According to HSE06, MgHfN2 (R-3m, No. 166) has a computed widest gap near the Fermi level of 2.241 eV and a computed gap between filled and empty levels of 2.241 eV.
At the HSE06 level, a Li-on-Te substitution in α-tellurium dioxide (with 6.25% lithium) shows a computed widest gap near the Fermi level of 1.817 eV, a computed gap between filled and empty levels of 1.223 eV, a net spin moment of the cell of 1 μB and a largest spin moment on one atom of 0.189 μB. When undoped TeO2 (α, P41212) is measured, the optical gap is 3.75 eV.
At the HSE06 level, a Sb-on-Se substitution in Au3VSe4 (P-43m, No. 215) (1/16 substitution) shows a computed widest gap near the Fermi level of 1.133 eV and a computed gap between filled and empty levels of 0.000 eV.
At the r2SCAN+D3(BJ)-ATM level, Mg2AgInS4 (Cm, No. 8) shows a computed widest gap near the Fermi level of 1.053 eV and a computed gap between filled and empty levels of 1.053 eV.
At the PBEsol level, an Al-on-Ge substitution (next to 2 Ni, 2 Pt and 6 Ti) in Ti3Pt2NiGe3 (Imm2, No. 44) (1/12 substitution) shows a computed widest gap near the Fermi level of 0.726 eV and a computed gap between filled and empty levels of 0.000 eV.
At the HSE06 level, Cl substituting for S (site 1 of 8) in BeCdZn2S4 (Cm) (1 in 16) (remark: doubtful) shows a computed widest gap near the Fermi level of 1.595 eV, a net spin moment of the cell of 0.500 μB and a largest spin moment on one atom of 0.067 μB.
At the DD-RSH-CAM+SOC level, CdZn7S6Se2 (P1, No. 1) shows a computed widest gap near the Fermi level of 3.291 eV and a computed gap between filled and empty levels of 3.291 eV.
According to HSE06, a Sr-on-Cs substitution (next to 1 Bi, 4 Cs, 3 Rb and 3 Sb) in Cs4Rb2SbBi (P-6m2, No. 187) (1/16 substitution) has a computed widest gap near the Fermi level of 0.263 eV and a computed gap between filled and empty levels of 0.000 eV.
At the HSE06 level, a Ni-on-vanadium substitution (site 3 of 4) in SrV4O10 (P-1, No. 2) (1/8 substitution) (remark: doubtful) shows a computed widest gap near the Fermi level of 1.912 eV.
According to HSE06, a neutral Be-site vacancy in BeZn3S2Se2 (Cmm2, No. 35) (supercell of 32 atoms) has a computed widest gap near the Fermi level of 3.114 eV and a computed gap between filled and empty levels of 0.000 eV.
According to HSE06, a neutral O interstitial in Zn3GeTe2F6 (C2) (36-atom cell) has a computed widest gap near the Fermi level of 2.760 eV and a computed gap between filled and empty levels of 2.760 eV.
At the HSE06 level, a neutral P-on-Na antisite in Na2TlPS4 (I-42m, No. 121) (supercell of 32 atoms) shows a computed widest gap near the Fermi level of 2.337 eV and a computed gap between filled and empty levels of 2.337 eV.
According to HSE06, a Ru-on-Ti substitution in MnTiVSe4 (P1, No. 1) (1/4 substitution) has a computed widest gap near the Fermi level of 1.155 eV, a computed gap between filled and empty levels of 1.155 eV, a net spin moment of the cell of 0.000 μB and a largest spin moment on one atom of 4.524 μB.
At the PBEsol level, SrV3O7 (Pmmn, No. 59) (remark: doubtful) shows a computed widest gap near the Fermi level of 1.947 eV.
According to PBEsol, a neutral Ga vacancy in BaSrGa4O8 (Imm2) (28-atom cell) has a computed widest gap near the Fermi level of 2.750 eV and a computed gap between filled and empty levels of 0.317 eV.
According to HSE06, a vanadium-on-Si substitution in eulytine (bismuth orthosilicate) (1/6 substitution) (remark: doubtful) has a computed widest gap near the Fermi level of 3.030 eV. In the lab, undoped Bi4Si3O12 (I-43d) shows an optical gap of 4.35 eV (single crystal, transmission cut-off wavelength).